DFT results

DFT-PBEsol run on hafnium zirconium carbide HfZr2C3 (P-3m1) finished: computed band gap = 0.00 eV
PW91 run on ruthenium tungsten nitride RuWN (P4/nmm), on the lattice of ZrWN finished: computed band gap = 0.00 eV
GLLB-SC run on rubidium yttrium sulfide RbYS2 (R-3m) finished: computed band gap = 4.45 eV; vs experiment: RbYS2 (R-3m): band gap 4.04 eV (doped, band edge in photoluminescence excitation)
HSE06@PBE run on dolomite-type MgB2SnO6 finished: computed band gap = 5.75 eV
HSE06@PBE run on CdCN2 (R-3m), at 20 GPa finished: computed band gap = 3.40 eV
vdW-DF-C09 run on α-Pt2Si, +2.25% uniaxial strain along [100], other dimensions held finished: computed band gap = 0.00 eV
DFT-PBEsol run on InAlN2 (P3m1), -0.8% biaxial strain in the (0001) plane finished: computed band gap = 0.92 eV; vs experiment: Al0.5In0.5N (alloy, wurtzite, P63mc): optical gap 2.56 eV (film, sputtered on sapphire, degenerate n-type 10^20-10^21 cm-3, Burstein-Moss shifted)
HSE06@PBE run on Al3 P1 Sb2 (I-4m2) finished: computed band gap = 1.46 eV
DFT-r2SCAN run on B1 LaSe, +1.5% biaxial strain in the (001) plane finished: computed band gap = 0.00 eV; vs experiment: unstrained LaSe (NaCl type, Fm-3m): band gap 0 eV (a metal, no gap)
r2SCAN+rVV10 run on ordered Ga0.5In0.5As (R-3m) finished: computed band gap = 0.00 eV; vs experiment: Ga0.5In0.5As (alloy, F-43m): band gap 0.72 eV (polycrystal, 300 K, direct, n = 5e16 to 2.5e18 cm-3, photoconductivity)
DFT-PBEsol run on Ag3Rh (Pm-3m) finished: computed band gap = 0.00 eV
HSE03 run on rutile SnO2 finished: computed band gap = 2.49 eV; vs experiment: band gap 3.6 eV (n-type)
DFT-HSE06 run on lonsdaleite Si, at 8 GPa finished: computed band gap = 0.82 eV; vs experiment: Si (4-layer polytype, P63/mmc) at ambient pressure: band gap 1.2 eV (optical transmission)
DFT (LDA) run on TiP-type ZrAs (P63/mmc), -1% biaxial strain in the (0001) plane finished: computed band gap = 0.00 eV; vs experiment: unstrained ZrAs (P63/mmc): band gap 0 eV (metallic, no gap)
DFT-PBEsol run on yttrium carbide Y2C (R-3m), at 6 GPa finished: computed band gap = 0.00 eV; vs experiment: Y2C (R-3m) at ambient pressure: band gap 0 eV (metallic, no gap)
DFT-PBEsol run on delafossite CuAlO2 (R-3m), at 4 GPa finished: computed band gap = 2.02 eV
DFT-PBEsol run on F6 Na1 Sb1 (Fm-3m), +3% uniaxial strain along [111] finished: computed band gap = 5.23 eV
HSE06@PBE run on GaAl2P3 (I-4m2), on the lattice of GaAl2As3 finished: computed band gap = 2.35 eV
DFT-HSE06 run on Ga3N2Sb (I-4m2) finished: computed band gap = 0.00 eV
DFT-HSE06 run on antifluorite Mg2Si, -1.6% biaxial strain in the (001) plane finished: computed band gap = 0.47 eV; vs experiment: unstrained Mg2Si (antifluorite, Fm-3m): band gap 0.77 eV (0 K, indirect)
GW (G0W0@PBE) run on antifluorite K2S, at 8 GPa finished: computed band gap = 4.78 eV
HSE06@PBE run on hexagonal La2O3, -2.4% biaxial strain in the (0001) plane finished: computed band gap = 5.70 eV; vs experiment: unstrained La2O3 (P-3m1): band gap 6.0 eV (indirect, approximate)
DFT-PBEsol run on NiAs-type CoAs finished: computed band gap = 0.00 eV; vs experiment: CoAs (Pnma): band gap 0 eV (metallic, no gap)
DFT-PBE run on ordered Sn0.5Ge0.5O2 (I4_1md) finished: computed band gap = 0.81 eV